Computed values

Compound  Symmetry  System  Functional  Remark  Highest zone-center phonon frequency [cm⁻¹]  experiment
ScYCSe  P3̄m1, No. 164  -  PBEsol  without LO-TO splitting  541  -
CuNi₂Ta  I4̄m2, No. 119  -  PBEsol  without LO-TO splitting  240  -
Al₃InSb₄  Cm, No. 8  -  r2SCAN  without LO-TO splitting  317  -
Al₃InP₃As  Pmm2, No. 25  -  r2SCAN  without LO-TO splitting  450  -
In₂AuAg  P3̄m1, No. 164  -  PET-OMat-S (machine-learned potential)  without LO-TO splitting  148  -
alpha-diarsenic tritelluride  C2/m, No. 12  (001) biaxial strain, ε = -1%  rVV10  without LO-TO splitting  182  unstrained As2Te3 (alpha, monoclinic, C2/m): highest zone-centre phonon 200 cm⁻¹ (powder, 300 K, Raman spectroscopy)
HfSnPt2Se8  P2/m  +2.4% uniaxial strain along [100]  r²SCAN+D3(BJ)  without LO-TO splitting  236  -
LiAgGa2Te4  I-4  +2.4% uniaxial strain along [110]  PBEsol  without LO-TO splitting  319  -
B₃N₂P  R32, No. 155  -  GFN1-xTB (tight binding)  without LO-TO splitting  1146  -
Nb₃S₅Se  P3m1, No. 156  -  rVV10  without LO-TO splitting  371  -
NiPtCu8  P4/m  +1.6% biaxial strain in the (001) plane  PET-MAD-S 1.6 (machine-learned potential)  without LO-TO splitting  241  -
GaAgZr₄  I422, No. 97  -1.6% uniaxial deformation along [100]  r2SCAN  without LO-TO splitting  250  -